DFT results

1. CdZnSi2P4 (I-4, no. 82): a learned potential, quasi-harmonic to first order, on a structure that the potential relaxed and DFT didn't coefficient of linear thermal expansion parallel to c at 300 K (machine learning force field) 0.9 ×10⁻⁶ K⁻¹
2. zincochromite (ZnCr2O4): a learned potential, quasi-harmonic to first order, on a structure that the potential relaxed and DFT didn't coefficient of linear thermal expansion parallel to c at 300 K (machine learning force field) 4.7 ×10⁻⁶ K⁻¹; vs experiment: linear thermal expansion coefficient 7.67 10⁻⁶/K (normal spinel, 298 to 1240 K, high-temperature powder X-ray diffraction)
3. antiperovskite Sc3InN: a learned potential, quasi-harmonic to first order, on a structure that the potential relaxed and DFT didn't coefficient of linear thermal expansion parallel to c at 300 K (machine learning force field) 8.3 ×10⁻⁶ K⁻¹
4. GaAl2N3 (Cmc21): a learned potential, quasi-harmonic to first order, on a structure that the potential relaxed and DFT didn't coefficient of linear thermal expansion parallel to c at 300 K (machine learning force field) 2.9 ×10⁻⁶ K⁻¹
5. In2GeTe (I-42d, no. 122): a learned potential, quasi-harmonic to first order, on a structure that the potential relaxed and DFT didn't coefficient of linear thermal expansion parallel to c at 300 K (machine learning force field) 5.5 ×10⁻⁶ K⁻¹
6. CuZn2GaTe4 (I-42m, no. 121): a learned potential, quasi-harmonic to first order, on a structure that the potential relaxed and DFT didn't coefficient of linear thermal expansion parallel to c at 300 K (machine learning force field) 6.1 ×10⁻⁶ K⁻¹
7. ZrNb3C4 (R-3m, no. 166): a learned potential, quasi-harmonic to first order, on a structure that the potential relaxed and DFT didn't coefficient of linear thermal expansion parallel to c at 300 K (machine learning force field) 5.5 ×10⁻⁶ K⁻¹